First-principles data

1. orthorhombic InSbSTe2 (space group Imm2, orthorhombic): GGA-PBEsol V/N 27.5 Å^3/atom
2. cubic copper chromium selenide (CuCr2Se4) (space group Fd-3m, cubic), uniaxial strain ∥ [111]: -2.25%: PET-OMat-S (machine-learned potential) V/N 19.9 Å^3/atom [experiment: unstrained CuCr2Se4 (Fd-3m): volume = 19.72 Å³/atom (293 K, diffraction)]
3. Ba4Pt2AuZn (space group P-6m2), +2.4% biaxial strain in the (11-20) plane: r²SCAN V/N 40.6 Å^3/atom
4. gamma-Si3N4 (space group Fd-3m), +3% biaxial strain in the (111) plane: GFN1-xTB (tight binding) V/N 9.5 Å^3/atom [experiment: unstrained Si3N4 (P63/m): volume = 10.39 Å³/atom (200 K, diffraction)]
5. monoclinic tantalum tungsten zirconium sulfide (TaWZrS6) (space group Cm, monoclinic): r²SCAN+D3(BJ) V/N 19.8 Å^3/atom
6. RuCoAg2Al6 (space group P3m1), -2.4% biaxial strain in the (10-10) plane: HSEsol+SOC V/N 15.0 Å^3/atom
7. rhombohedral CuGeF6 (space group R-3, rhombohedral): SevenNet-0 (machine-learned potential) V/N 12.5 Å^3/atom
8. VMoF6 (space group R-3): GGA-PBEsol V/N 13.2 Å^3/atom
9. Pt8SbP2 (space group C2/m): HSE V/N 15.9 Å^3/atom
10. trigonal niobium molybdenum rhenium selenide (Nb2MoReSe8) (space group P3m1, trigonal), -2% biaxial strain parallel to (0001): r²SCAN+rVV10 V/N 20.7 Å^3/atom
11. K2NiF4-type La2NiO4: r²SCAN V/N 13.5 Å^3/atom [experiment: volume = 13.52 Å³/atom (diffraction)]
12. NbOCl2 (space group C2/m): r²SCAN+D3(BJ) V/N 20.0 Å^3/atom
13. tetragonal InGa4PSb4 (space group I-4, tetragonal): SCAN+rVV10 V/N 27.5 Å^3/atom
14. Zr4In2AlGa (space group Cmmm), -2% biaxial strain in the (001) plane: r²SCAN+D3(BJ) V/N 19.7 Å^3/atom
15. orthorhombic TiTa intermetallic (space group Pmmn, orthorhombic): EAM (force field) V/N 17.9 Å^3/atom
16. orthorhombic PbAg2GeO4 (space group I222, orthorhombic): SevenNet-0 (machine-learned potential) V/N 15.4 Å^3/atom
17. monoclinic sodium selenide (Na2Se5) (space group C2/m, monoclinic): r²SCAN V/N 25.3 Å^3/atom
18. B2 VRu (space group Pm-3m, cubic), external pressure of 8 GPa: MS-PBEl V/N 13.0 Å^3/atom [experiment: VRu (Pm-3m) at ambient pressure: volume = 13.50 Å³/atom (diffraction)]
19. rhombohedral YZrTiNi9 intermetallic (space group R3m, rhombohedral), +2% biaxial strain parallel to (0001): HSE V/N 13.3 Å^3/atom
20. orthorhombic MoNiAg2Al6 intermetallic (space group Amm2, orthorhombic), uniaxial strain ∥ [100]: -1%: EAM (force field) (remark: doubtful: it relaxed to a cell whose proportions differ from the given one's by over 8%) V/N 16.8 Å^3/atom
21. orthorhombic indium antimonide (InSb) (space group Cmcm, orthorhombic), external pressure of 4 GPa: PET-OMAD-S (machine-learned potential) V/N 25.1 Å^3/atom [experiment: InSb (F-43m) at ambient pressure: volume = 33.85 Å³/atom (diffraction)]
22. C10H12As2 (space group P-1): PET-OMat-S+D3(BJ) (machine-learned potential) V/N 10.4 Å^3/atom
23. orthorhombic BaSeBr (space group Immm, orthorhombic): r²SCAN V/N 37.0 Å^3/atom
24. tetragonal ordered Sr0.5Ca0.5Se2 (space group P4/nbm, tetragonal): LDA V/N 24.3 Å^3/atom